DFT results

With r²SCAN+D4, we obtain for alpha-GaGeTe a K0 of 31 GPa. With r²SCAN+rVV10, we obtain for Ir2SnSb [P-6m2] a K0 of 184 GPa. Calculations on LiSn4Se5 [I4/m] with r²SCAN yield a K0 of 49 GPa. Calculations on AgPb15Zr16O48 [R3] with r²SCAN yield a K0 of 105 GPa. Calculations on pseudowollastonite-type BaGeO3 [C2/c] with r²SCAN yield a K0 of 63 GPa. Calculations on Ba16Co15VO48 [P-1] with r²SCAN+U yield a K0 of 94 GPa. With r²SCAN+rVV10, we obtain for rhombohedral Sb2Se3 [R-3m] a K0 of 36 GPa. In experiments on Sb2Se3 (Pnma), the bulk modulus is 30 GPa (powder, pressure-volume equation of state). Calculations on Sc5Ga2Sb [Cmcm] with r²SCAN yield a K0 of 78 GPa. With GGA-PBEsol, we obtain for La4As3 [I-43d] a K0 of 69 GPa. Calculations on CaHoCd4 [Immm] with r²SCAN yield a K0 of 51 GPa. Calculations on TmCuW2O8 [P2/c] with r²SCAN yield a K0 of 116 GPa. With r²SCAN, we obtain for CuPdO2 [Pmna] a K0 of 174 GPa. Calculations on Y3C [Immm] with r²SCAN yield a K0 of 57 GPa. Calculations on LiMnI4 [P21/c] with r²SCAN+rVV10 yield a K0 of 17 GPa. With r²SCAN, we obtain for Y2(SO4)3 [R-3c] a K0 of 49 GPa. With r²SCAN, we obtain for Ca3Pt2Ga2 [Pbcm] a K0 of 68 GPa.